Crystal, Symmetry, Method, Result, experimental value
Cs2Zn3Se4, Ibam, DFT-PBE, formation energy -0.9 eV/atom, -
CsInBr4, P4/n, r²SCAN+rVV10, magnetic moment 0.0 μB/atom, -
tetragonal YSbF8, P42/mmc, DFT-PBE, formation energy -3.0 eV/atom, -
cubic magnesium telluride, Pm-3m, DFT-HSE06, theoretical band gap 0.0 eV, MgTe (phase not stated): band gap 3.5 eV (approximate)
tetragonal PdMg, P4/mmm, DFT-r2SCAN, volume 16 Å³/atom, PdMg (Pm-3m): volume 15.78 Å³/atom (diffraction)
hexagonal NbTiS2, P-6m2, DFT-r2SCAN, formation energy -1.4 eV/atom, -
orthorhombic Ca2SrF6, Immm, a fit to the RPA's screening (on r²SCAN's bands), inverse range of the screening 1.50 Å⁻¹, -
triclinic Na2Mg(SeO4)2·2H2O, P-1, r²SCAN+rVV10, formation energy -1.4 eV/atom, -
orthorhombic Zr4HfSb4, Cmcm, DFT-r2SCAN, theoretical band gap 0.0 eV, -
CdCo2Mn3O8, C2/m, DFT-r2SCAN, volume 11 Å³/atom, -
tetragonal V2RbS2F, P4/mmm, DFT-r2SCAN, formation energy -1.7 eV/atom, -
Cs2RbYBr6, P21/c, DFT-HSE06, theoretical least direct gap 5.82 eV, -
orthorhombic AlYSe3, Pnma, r²SCAN+rVV10, volume 29 Å³/atom, -
cubic LaAg3P3O12, Fm-3c, DFT-r2SCAN, formation energy -1.9 eV/atom, -
rhombohedral Al2Mg2SbSe5, R-3m, DFT-HSE06, theoretical band gap 1.1 eV, -
tetragonal Cs2GeBr4, I4/mmm, HSEsol, volume 38 Å³/atom, -
monoclinic molybdenum diphosphide, C2/m, DFT-PBE, volume 15 Å³/atom, -
ThSbN, P4/nmm, DFT-r2SCAN, formation energy -1.5 eV/atom, -
hexagonal AlGaEu, P63/mmc, DFT-r2SCAN, formation energy -0.5 eV/atom, -
orthorhombic AlCa2LiGe2, Pmc21, DFT-r2SCAN, theoretical band gap 0.0 eV, -
Cr2VS4, C2/m, DFT-r2SCAN, density 3.98 g/cm³; cohesive energy 4.49 eV/atom, -
orthorhombic CoLi2OS, Pmma, DFT-r2SCAN, magnetic moment 0.0 μB/atom, -
tetragonal Pd2Fe4Y, P42/mnm, DFT-r2SCAN, theoretical band gap 0.0 eV, -
tetragonal In4PtIr2Sr, P4/mmm, DFT-r2SCAN, shear modulus 31 GPa; Young's modulus 84 GPa, -
trigonal LuPbNaF6, P3, PBE0, formation energy -3.3 eV/atom, -
tetragonal HfCdCu2Te4, I-42m, HSEsol, formation energy -0.4 eV/atom, -
tetragonal FeNiSr2N2, P42/mnm, DFT-r2SCAN, theoretical band gap 0.0 eV, -
cubic gadolinium antimonide, Fm-3m, DFT-r2SCAN, largest atomic moment 7.09 μB; magnetisation 0.00 T; size of the spin polarisation at Fermi level 0.0 %; lead of parallel spins over the best other order -8 meV per magnetic atom, -
CaSm2S2F4, I4/mmm, DFT-PBE, density 5.44 g/cm³; energy above competing phases -2 meV/atom, -
trigonal Te2Se, P3m1, r²SCAN+rVV10, volume 30 Å³/atom, -
BaAl2O4, P6322, DFT-HSE06, theoretical least direct gap 5.76 eV; density 4.06 g/cm³; energy above competing phases -28 meV/atom, "BaAl2O4 (P63): optical gap 6.5 eV (roughly, at 10 K, by ultraviolet excitation spectroscopy, on a powder), density 3.99 g/cm³"
Ca4Al5B11O28, P2, DFT-r2SCAN, formation energy -3.0 eV/atom, -